Crystal, Space group, System, Theory, Remark, Result, lab value
monoclinic ScVO4, C2/c, "ruthenium-on-vanadium substitution, 1 of 4 replaced", DD-r²SCANH, doubtful, calculated widest band gap in the vicinity of the Fermi level 2.099 eV, "undoped ScVO4 (I41/amd): optical gap 3.49 eV (77 K, lowest band of the luminescence excitation spectrum)"
tetragonal Sc4AsSe4(110), I4/m, 18.0 Å slab, PBEsol, -, average DOS within approximately ±0.2 eV of the Fermi level 0.305 states/eV per atom, -
Sr2CdO3, Immm, "neutral Sr vacancy, 30-atom cell", PBEsol, -, total spin moment ms of the cell 2 μB; largest single-site spin moment (m_max) 0.220 μB, -
triclinic Sn3Ge9Si2, P1, "neutral germanium vacancy (site 8 of 9), 28 atoms/cell", PBEsol, -, average DOS within approximately ±0.4 eV of the Fermi level 0.220 states/eV per atom, -
hexagonal Ca3STe2(10-10), P63/mmc, 11.0 Å slab, PBEsol+D3(BJ), "doubtful: the cells may differ in a second way, such as a distortion that only some of them made, so their differences needn't come from the stated change", E_vac − E_CBM 3.61 eV, -
tetragonal BeGeSb2, I-42d, -, PET-OMat-S (machine-learned potential), -, C44 39.85 GPa; ν_VRH 0.239; longitudinal sound speed in the polycrystalline material 4.293 km s⁻¹; polycrystalline shear wave velocity 2.513 km s⁻¹; θD from elastic constants 279.8 K, -
cubic InAu3, Fm-3m, -, WC, -, cell volume per atom 18.3 Å3/atom, InAu3 (Pmmn): volume 17.98 Å³/atom (diffraction)
TaCu3Zn2, P4/mmm, -, HSE06, -, average DOS within approximately ±0.4 eV of the Fermi level 0.322 states/eV per atom, -